Computed values

## monoclinic LiNaSi4N6 in #8
PBE0 results
theoretical bandgap energy: 6.78 eV

## tetragonal ordered Zr0.5Ti0.5O2 in #119, (100) face, 7.8-Å-thick slab
PBEsol results
theoretical bandgap energy: 2.98 eV
expt.: bulk Zr0.5Ti0.5O2 (alloy, Pbcn): band gap 3.65 eV (diffuse reflectance at room temperature)

## monoclinic ordered Ge0.25Si0.75O2 in #5, neutral interstitial O, 24-atom supercell
PBEsol results
largest host-atom relaxation distance: 0.636 Å

## zinc-blende GaAs in #216
optB88-vdW results
incompressibility: 58 GPa
expt.: bulk modulus 75.5 GPa (zincblende, 300 K)

## cubic ordered Al0.75In0.25N in #215
PBEsol results
average volume per atom: 11.6 Å^3/atom

## wurtzite BN, neutral N-site vacancy, 36-atom supercell, B-rich conditions
PET-OMat-S (machine-learned potential) results
formation energy: 3.00 eV

## orthorhombic ordered FeSe0.25Te0.75 in #42
PBEsol results
total magnetic moment per atom: 0.94 Bohr magnetons per atom

## orthorhombic TiZrGe2Si2 in #22, (110) face, 4.3-Å-thick slab
PBEsol results
⟨dNN⟩: 2.543 Å
slab thickness between the outermost nuclei: 2.868 Å
smallest interatomic separation: 2.472 Å

## PtNiSi2 in Pmc21, (010) surface, 11.7 Å film
PBEsol results
remark: doubtful: it includes the strain energy of another functional's geometry
surface energy σ: 2.31 J/m2

## rock-salt LaAs
PW91 results
remark: doubtful: it includes the strain energy of another functional's geometry
formation energy from the elements: -1.58 eV per atom
expt.: formation enthalpy -73 kcal/mol, or -1.58 eV/atom (NaCl structure)

## rock-salt HfC in Fm-3m, (110) surface, 9.7 Å film
PBE results
workfunction: 3.47 eV
expt.: HfC (Fm-3m): work function 3.47 eV (298 K)

## B2 RhFe, (110) face, 10.6-Å-thick slab
PBEsol results
workfunction: 4.89 eV

## cubic OsRuTi2 in #225
PBE results
electronic DOS in a window of about ±0.4 eV centered on the Fermi energy: 0.263 states/eV per atom

## LiGaS2 in Pmn21, neutral S vacancy (next to 3 Ga and 1 Li), 32-atom cell
PBEsol results
theoretical largest energy gap near the Fermi level: 1.571 eV
theoretical E_LUMO − E_HOMO: 1.571 eV
expt.: undoped LiGaS2 (Pna21): band gap 3.93 eV (300 K, optical absorption)

## monoclinic Nb2YLaO8 in #5
HSE06@PBE results
theoretical largest energy gap near the Fermi level: 5.541 eV
theoretical E_LUMO − E_HOMO: 5.541 eV

## Ga2GeSiO7 in Cm, (010) surface, 4.1 Å film
PBE results
surface energy σ: 1.72 J/m2